According to HSE06, α-quartz SiO₂ [P3₂21, #154] has a theoretical smallest direct band-gap energy Eg,dir of 8.01 eV, a mass per unit volume of 2.55 g cm⁻³ and an energy relative to competing phases of 9 meV/atom. Experiment gives it a density of 2.65 g/cm³ (β-quartz (low-temperature, trigonal), 298 K). Experiment gives SiO2 (P42/mnm) an optical gap of 8.75 eV (single crystal, 290 K, optical absorption threshold). At the HSE06 level, CaCoN [P4₂/mmc, #131] shows a theoretical smallest direct band-gap energy Eg,dir of 0.74 eV. According to HSE06, ZnGaAlSiN₄ [I-4, #82] has a theoretical smallest direct band-gap energy Eg,dir of 4.56 eV, a mass per unit volume of 4.84 g cm⁻³ and an energy relative to competing phases of 12 meV/atom. According to HSE06, NaGaAs4 [Pnma] has a theoretical smallest direct band-gap energy Eg,dir of 0.84 eV. According to HSE06, KBa₂GaO₄ [Pnma, #62] has a theoretical smallest direct band-gap energy Eg,dir of 4.99 eV. At the HSE06 level, Si2O3 [R-3c] shows a theoretical smallest direct band-gap energy Eg,dir of 5.75 eV. At the HSE06 level, lithiowodginite (LiTa₃O₈) shows a theoretical smallest direct band-gap energy Eg,dir of 5.08 eV. At the HSE06+D3 level, In₂Al₃BiSb₄ [R3m, #160] shows a theoretical smallest direct band-gap energy Eg,dir of 1.07 eV, a mass per unit volume of 5.45 g cm⁻³ and an energy relative to competing phases of 41 meV/atom.